At the r²SCAN level, rhombohedral Cl6InNa2Sc (space group R3) shows a density of 2.569 g/cm3, a mean nearest-neighbour distance of 2.607 Å, a unit cell dimension a of 6.982 Å, a cell length c of 19.22 Å and an average distance from the Cl site to the atoms in its nearest-neighbour shell of 2.732 Å. According to MS1, monoclinic MgMoO4 (space group C2/c) (remark: doubtful: it includes the strain energy of another functional's geometry) has an energy difference ΔE with respect to the Cmcm phase of 49.49 meV per atom. According to DD-r2SCANH, tetragonal BeS2Zn (space group P-4m2) (uniaxial strain ε = -1.5% along [001]) has a calculated band gap of 4.64 eV. At the r²SCAN level, orthorhombic ordered In0.5Ga0.5S (space group Pmn2_1) (uniaxial strain ε = -2.4% along [010]) shows a V/N of 23.3 Å3/atom. At the PET-OMAD-S (machine-learned potential) level, monoclinic AgBaNaS2SnTe2 (space group C2) shows a formation energy from the elements of -0.81 eV/atom. At the r2SCAN+SOC level, orthorhombic CHfNTi2 (space group Imm2) shows a V/N of 12.7 Å3/atom. At the r²SCAN level, orthorhombic B4P3Sb (space group Amm2) (+1.5% uniaxial deformation along [001], cell otherwise fixed) shows a total energy per atom referenced to zero strain of 2.686 meV per atom and a uniaxial tensile stress (negative in compression) of 4.488 GPa. At the LDA level, Ge2SnTe3S (space group Cm) (remark: doubtful: it includes the strain energy of another functional's geometry) shows an excess enthalpy over a mechanical mixture of C2/m Ge2SnTe4 and C2/m Ge2SnS4 of 11.52 meV per atom. According to HSE06, hexagonal SeSr (space group P6_3/mmc) has a calculated band gap of 3.33 eV. In experiments on SeSr (Fm-3m), the band gap is 3.81 eV (single crystal, optical spectra). According to mTASK, rhombohedral Cl6Cu2Si (space group R3) has an electron effective mass m* of 0.99 mₑ. At the GFN1-xTB (tight binding) level, rhombohedral S2W (uniaxial strain ε = -1.6% along [1-100]) (remark: doubtful: it relaxed to a cell whose proportions differ from the given one's by over 8%) shows a total energy per atom referenced to zero strain of 2.758 meV per atom and a uniaxial tensile stress (negative in compression) of -3.314 GPa. At the CHGNet 0.3.0 (machine-learned potential) level, rhombohedral Cs3F3O3W (space group R3) shows a V/N of 22.8 Å3/atom. According to LDA, LaH2I (space group P-3m1) (remark: without LO-TO splitting) has a highest-frequency Γ mode without LO–TO splitting of 1071 cm^-1. At the SevenNet-l3i5 (machine-learned potential) level, tetragonal ordered Sc0.5In0.5N (space group P-4m2) (uniaxial strain ε = -1.5% along [001]) shows a total energy per atom referenced to zero strain of 0.732 meV per atom and a uniaxial tensile stress (negative in compression) of -1.005 GPa. At the LDA level, tetragonal CdCu2GeTe4 (space group I-42m) (remark: doubtful: it includes the strain energy of another functional's geometry) shows a formation energy from the elements of 0.02 eV/atom. At the GW (G0W0@HSE06) level, tetragonal Cs2MgSiTe4 (space group I-42m) shows a calculated band gap of 3.12 eV. At the HSE06 level, tetragonal As2ClLuO4 (space group P4/mmm) shows a formation energy from the elements of -1.75 eV/atom. According to GGA-PBEsol, tetragonal CoRh3Sn8 (space group P422) has a minimum optical phonon frequency ω_min at the Γ point (imaginary modes negative) of 54.49 cm^-1. At the vdW-DF-cx level, rhombohedral BBr2MgNaO3Zn (space group R3) shows a formation energy from the elements of -2.10 eV/atom. At the GGA-PBEsol level, CsLaS2 (space group P63/mmc) shows a C33 of 67.00 GPa, a C44 of 19.63 GPa, a Poisson's ratio from the Hill-averaged bulk and shear moduli of 0.276, a polycrystalline longitudinal elastic wave velocity v_l of 3.916 km/s, a S-wave velocity of the polycrystalline material of 2.178 km/s and a Debye temperature from elastic wave velocities of 228.9 K. According to r²SCAN, Cs2PbBrI3 (space group Immm) (-0.8% biaxial strain in the (001) plane) has a V/N of 51.0 Å3/atom. According to OFR2, cubic GaMn2W (space group Fm-3m) has a V/N of 12.4 Å3/atom. According to PET-OMat-S (machine-learned potential), tetragonal CoCu2NiRu2Ti6 (space group I4mm) has a formation energy from the elements of -0.39 eV/atom. At the BEEF-vdW level, tetragonal ordered MoNi2Al1.5Ga1.5 (space group I4/mmm) shows a V/N of 13.3 Å3/atom. At the r²SCAN level, stannite Cu2CdSnSe4 (space group I-42m) (+3% uniaxial strain along [001]) shows a total energy per atom referenced to zero strain of 2.554 meV per atom and a uniaxial tensile stress (negative in compression) of 1.164 GPa. According to HSE06, Pb5Se4Te (space group R-3m) has a minimum optical phonon frequency ω_min at the Γ point (imaginary modes negative) of 20.93 cm^-1. At the GGA-PBEsol level, trigonal Al4Ga2N5P (space group P3m1) ((11-20)-plane biaxial strain: +2.25%) shows a minimum optical phonon frequency ω_min at the Γ point (imaginary modes negative) of 69.69 cm^-1. At the r2SCAN+rVV10 level, rhombohedral Hf2PdSe3Te3 (space group R3) shows a minimum optical phonon frequency ω_min at the Γ point (imaginary modes negative) of 54.51 cm^-1. At the GGA-PBEsol level, tetragonal AlHO3Sr2 (space group I4mm) ((110)-plane biaxial strain: +1.5%) shows a total energy per atom referenced to zero strain of 4.194 meV per atom and an average of the two in-plane principal stresses (tension taken as positive) of 3.402 GPa. At the PET-MAD-S 1.6 (machine-learned potential) level, orthorhombic AgCdMg2Sn4Sr2 (space group C222) shows a formation energy from the elements of -0.48 eV/atom. At the HSE06+D3(BJ) level, monoclinic HfS3Se5V3 (space group Pm) (at the lattice parameters of HfPt3S3Se5) shows a net spin moment of 0.33 μB/atom. At the GGA-PBEsol level, cubic GaLiNbRh (space group F-43m) (remark: doubtful) shows a total (electronic + ionic) dielectric constant of 38.4.